DFT results

Compound, Symmetry, Case, lab value, Functional, Remark, Result
PdCo2PtGe2, Amm2, -, -, vdW-DF2, doubtful: it includes the strain energy of another functional's geometry, E_form 0.19 eV atom⁻¹
Ir2NiSn, P4/mmm, -, -, SevenNet-0 (machine-learned potential), without LO-TO splitting, highest phonon wavenumber at q = 0 (without LO–TO splitting) 165 cm^-1
Ti3Mo5, Imm2, -, -, DFT (PBEsol), -, DOS within ~0.2 eV of EF 1.110 states/eV per atom
MoReTe4, P-6m2, -, -, DFT (r2SCAN), -, spin polarization P close to the Fermi level 79.20 %; maximum spin magnetic moment on a single atom 1.012 μB
Cd7In3O2, Cmmm, -, -, DFT (PBEsol), -, DOS within ~0.4 eV of EF 0.294 states/eV per atom
CaMnF6, Fm-3m, -, -, SevenNet-0 (machine-learned potential), -, lowest q = 0 optical phonon frequency ν_opt (minus sign if imaginary) -32.97 cm^-1
Ni2Cu7Sn3, Imm2, -, -, MACE-MPA-0 (machine-learned potential), -, lowest q = 0 optical phonon frequency ν_opt (minus sign if imaginary) 74.99 cm^-1
PdAu, Imma, -, -, DFT (PBEsol), -, average volume per atom 15.7 Å³/atom
C6H8Al2O4, P-1, pressure: 3 GPa, -, rVV10, -, calculated Eg 2.66 eV
MgCdHg2Se4, P3m1, -1% equibiaxial strain in (0001), -, DFT (r2SCAN), -, strain perpendicular to the (0001) plane 0.903 %
In2Al5P4As3, R3m, -, -, MN15, -, calculated Eg 2.59 eV
SrMnNiGe2, C2, -, -, DFT (PBEsol), -, E_form -0.40 eV atom⁻¹
Hf2NiAl3, R-3m, -, -, DFT (PBEsol), -, C33 270.2 GPa; C44 88.08 GPa; Poisson's ratio (Hill) 0.229; polycrystalline P-wave velocity 5.507 km s⁻¹; transverse acoustic velocity vT in polycrystalline form 3.264 km s⁻¹; Debye temperature derived from elastic moduli 428.1 K
InAlPAs, P3m1, same cell size and shape as InAlPSb, -, hybrid DFT (HSE06), -, calculated minimum direct band gap 0.832 eV
CsPo, Pbam, +2% biaxial strain in the (001) plane, -, hybrid DFT (HSE06), -, calculated Eg 1.26 eV
CaIrO3-type ferric oxide, -, +1.2% equibiaxial strain in (010), "unstrained Fe2O3 (hematite (corundum type), R-3c): band gap 2.0 eV (literature experiment)", PBEsol+DMFT, -, calculated Eg 3.46 eV
Sc2MnCuIn4, Amm2, -, -, DFT-LDA, -, net spin moment 0.30 μB/atom
ScV2Si4, I4/mmm, pressure: 8 GPa, -, DFT-LDA, -, calculated Eg 0.00 eV
Nb3GeO6, P6322, +0.8% equibiaxial strain in (0001), -, DFT (PBEsol), -, calculated Eg 0.00 eV
Sc4AuAg2In, R-3m, -, -, PET-OMAD-S (machine-learned potential), without LO-TO splitting, highest phonon wavenumber at q = 0 (without LO–TO splitting) 213 cm^-1
Cu4Zn5, I4/mmm, -, -, PET-MAD-S 1.6 (machine-learned potential), doubtful: it relaxed to a cell whose proportions differ from the given one's by over 8%, C44 75.69 GPa; Poisson's ratio (Hill) 0.338; polycrystalline P-wave velocity 4.385 km s⁻¹; transverse acoustic velocity vT in polycrystalline form 2.168 km s⁻¹; Debye temperature derived from elastic moduli 311.4 K
LiGaMn2O6, R3, ferromagnetic configuration, -, hybrid DFT (HSE06), -, net spin moment 0.60 μB/atom
YIrH6, R-3m, -, -, DD-PBE0, -, calculated Eg 2.75 eV
Ag2Nb2SeS5, Cm, -, -, DFT (r2SCAN), -, E_form -0.78 eV atom⁻¹
TaNb2VN4, Pmm2, +1% equibiaxial strain in (001), -, DFT (PBEsol), -, average volume per atom 10.3 Å³/atom
Zr3Fe2Cu, Cmmm, -1% equibiaxial strain in (001), -, PET-OMat-S (machine-learned potential), -, average volume per atom 16.2 Å³/atom
Pb2Mg6Se4Te3S, Fmm2, -, -, PET-OMat-S (machine-learned potential), -, E_form -0.89 eV atom⁻¹
Ti2Te, Cmcm, -, -, BEEF-vdW, -, DOS within ~0.2 eV of EF 0.839 states/eV per atom
C10H8Br2I2N2Pd, P-1, -, -, r²SCAN+rVV10, doubtful, directional harmonic mean hole mass ⟨1/mh*⟩⁻¹ 4.964 m_0
HgIn7, Fm-3m, -, -, hybrid DFT (HSE06), -, DOS within ~0.2 eV of EF 0.430 states/eV per atom
W2Ir3Ru3, P-3m1, same cell size and shape as Nb2Ir3Ru3, -, DFT (r2SCAN), -, C33 628.1 GPa; C44 169.7 GPa; Poisson's ratio (Hill) 0.241; polycrystalline P-wave velocity 5.681 km s⁻¹; transverse acoustic velocity vT in polycrystalline form 3.320 km s⁻¹; Debye temperature derived from elastic moduli 447.8 K
Cs2UO2Cl4 (cesium uranyl chloride), C2/m, +1.5% equibiaxial strain in (010), unstrained Cs2UO2Cl4 (C2/m): highest zone-centre phonon 922 cm⁻¹ (infrared spectroscopy), DFT (r2SCAN), without LO-TO splitting, highest phonon wavenumber at q = 0 (without LO–TO splitting) 907 cm^-1